crystal  space group  functional  formation enthalpy [eV/atom]  measured
CaSb  P63/mmc  r²SCAN  -1.09  -
CsSc3Zr2N6  P-3m1  r²SCAN  -1.78  -
Zr6Os4Hg3  I4/mmm  r²SCAN  -0.43  -
Hf4ZnC2Bi2  R3m, rhombohedral  r²SCAN  -0.62  -
Y2Sc4WN8  C2/m  r²SCAN  -1.71  -
Nb2N3  P42/nmc  r²SCAN  -1.11  -
L12 FePt3  -  r²SCAN  -0.30  formation enthalpy -82.78 kJ/mol (high-temperature direct synthesis calorimetry)
Fe2Au  P4/nmm, tetragonal  r²SCAN  0.03  -